First-principles data

At the PBE level, rhombohedral Sn3HfO8 [R-3] shows a volume of 11.6 Å³/atom. At the GFN1-xTB (tight binding) level, Ge2Si3 [Cm] (at 2 GPa) shows a hole mass (harmonic mean over directions) of 0.214 m_e. According to PET-OMat-S (machine-learned potential), orthorhombic MnCoPt3Ni3 [Pmm2] has a shear modulus (Hill average) of 90.88 GPa and a Young's modulus (Hill average) of 232.1 GPa. At the r²SCAN level, monoclinic Pb3Ti2SnO9 [Cm] shows a hole mass (harmonic mean over directions) of 0.666 m_e. According to r²SCAN, LiSbOSe [R3m] (on the lattice of LiSbOS) has a hole mass (harmonic mean over directions) of 0.541 m_e. According to r2SCAN+rVV10, trigonal ordered In0.5Ga0.5P [P3m1] (on the lattice of InGaAs2) has a computed smallest direct gap of 0.490 eV. In experiments on unstrained In0.5Ga0.5P (alloy, F-43m), the band gap is 1.9 eV (295 K). At the MACE-MPA-0 (machine-learned potential) level, monoclinic HfO2 [P21/c] shows a volume of 11.8 Å³/atom. Measurements on HfO2 (P21/c) find a volume of 11.53 Å³/atom (diffraction). At the PBE level, Sm3Ni8B6 [Fmmm] shows a lattice constant a of 5.042 Å, a lattice constant b of 9.129 Å and a lattice constant c of 17.29 Å. At the r²SCAN level, monoclinic Ag3VO4 (-1.5% biaxial strain in the (001) plane) shows a mean electron effective mass of 1.42 m_e. At the LDA level, tetragonal Ni9Al2Ge [P4/mmm] shows a net magnetic moment of 0.10 μB/atom. At the r²SCAN level, hexagonal Lu4AsPSe3 [P-6m2] shows a formation energy of -1.52 eV/atom. At the PET-MAD-S 1.6+D3(BJ) (machine-learned potential) level, monoclinic ZrPtS4 [P2/m] (+3% uniaxial strain along [010], other dimensions held) shows an energy relative to the unstrained cell of 9.015 meV/atom and a uniaxial stress, positive in tension of 4.558 GPa. According to HSE06, trigonal Sn2TiS5Se [P3m1] (remark: doubtful: the step to a band edge, which was taken from another method's bands, may not hold here) has a computed smallest direct gap of 0.888 eV. According to PBEsol, monoclinic LaYSc2O6 [Pm] (remark: doubtful) has a hole mass (harmonic mean over directions) of 2.263 m_e. According to PBEsol, tetragonal YInAlP3 [I4mm] has a density of states at the Fermi level of 0.369 states/eV per atom. At the PET-OMat-S (machine-learned potential) level, trigonal GaAlNP [P3m1] (+2.4% uniaxial strain along [11-20]) shows a volume of 16.1 Å³/atom.